r²SCAN run on TiIr2Al [P4/mmm] finished: bulk modulus B0 = 248 GPa
LDA run on SnBiSbTe4 [R3m, no. 160] finished: bulk modulus B0 = 49 GPa
PBE run on BaGaGeH [P3m1, no. 156], keeping the SrGaGeH lattice finished: bulk modulus B0 = 64 GPa
PBEsol run on TiTaRu2 [P4/mmm, no. 123] finished: bulk modulus B0 = 251 GPa
PET-MAD-S 1.6 (machine-learned potential) run on Nb2WMo [Cmm2, no. 35] finished: bulk modulus B0 = 154 GPa
r²SCAN run on wurtzite InSb [P63mc, no. 186] finished: bulk modulus B0 = 42 GPa; vs experimental value: InSb (zincblende, F-43m): bulk modulus 46.5 GPa (ultrasonic)
RPBE run on Sr2SbF [P4/mmm, no. 123] finished: bulk modulus B0 = 37 GPa
CHGNet 0.3.0 (machine-learned potential) run on CsSnF3 [Pm-3m, no. 221] finished: bulk modulus B0 = 29 GPa
SevenNet-0 (machine-learned potential) run on ScFe2BiO6 [R3, no. 146] finished: bulk modulus B0 = 118 GPa
LDA run on ZnSnSSe [P3m1, no. 156] finished: bulk modulus B0 = 35 GPa
r²SCAN run on Hf3VC4 [Pm-3m, no. 221] finished: bulk modulus B0 = 259 GPa
PET-OMAD-S (machine-learned potential) run on Ag3Cu3SnSb [Pmm2, no. 25] finished: bulk modulus B0 = 99 GPa
CHGNet 0.3.0 (machine-learned potential) run on In2O [Pn-3m] finished: bulk modulus B0 = 45 GPa
MACE-MPA-0 (machine-learned potential) run on RuPtNiSi6 [Imm2, no. 44] finished: bulk modulus B0 = 154 GPa
MACE-MPA-0 (machine-learned potential) run on HfCoNiSi2 [Cmme, no. 67] finished: bulk modulus B0 = 172 GPa
MACE-MPA-0+D3(BJ) (machine-learned potential) run on AsSbSe2Te [R3m, no. 160] finished: bulk modulus B0 = 42 GPa
LDA run on Cd2Hg2ZnSe5 [Imm2, no. 44] finished: bulk modulus B0 = 63 GPa
MACE-MPA-0 (machine-learned potential) run on Fe2Co2PdNi3 [Pmm2, no. 25] finished: bulk modulus B0 = 185 GPa
r²SCAN run on NaNbO3 [R3c] finished: bulk modulus B0 = 119 GPa; vs experimental value: NaNbO3 (Pbcm): bulk modulus 157.5 GPa (298 K)
PBE run on InBAsSb [P3m1, no. 156] finished: bulk modulus B0 = 62 GPa
PBE run on HgMg2SeTe2 [I-4m2, no. 119] finished: bulk modulus B0 = 37 GPa
SevenNet-l3i5 (machine-learned potential) run on AlTaCo6 [P4/mmm] finished: bulk modulus B0 = 203 GPa
PBEsol run on PtIn2 [Fm-3m] finished: bulk modulus B0 = 108 GPa
PET-OMat-S (machine-learned potential) run on Fe3CoPt8 [P2/m, no. 10] (remark: not the ground state) finished: bulk modulus B0 = 187 GPa
revTPSS run on Ni finished: bulk modulus B0 = 243 GPa; vs experimental value: bulk modulus 186 GPa
PBEsol run on Pd finished: bulk modulus B0 = 206 GPa; vs experimental value: bulk modulus 181 GPa (fcc, 298 K)
PET-MAD-S 1.6 (machine-learned potential) run on TaWMoAs3 [Amm2, no. 38] finished: bulk modulus B0 = 179 GPa
MACE-MPA-0 (machine-learned potential) run on Mg2H2SiO5 [Imm2, no. 44] finished: bulk modulus B0 = 69 GPa
SevenNet-l3i5 (machine-learned potential) run on ZnIn2SnO6 [R-3, no. 148] finished: bulk modulus B0 = 122 GPa
SevenNet-l3i5 (machine-learned potential) run on CdSnAs2 [R-3m] finished: bulk modulus B0 = 62 GPa
PBE run on Sc3In2N5 [I4/mmm, no. 139] finished: bulk modulus B0 = 181 GPa
PET-OMat-S (machine-learned potential) run on Sn4Te3Se [R3m, no. 160] finished: bulk modulus B0 = 30 GPa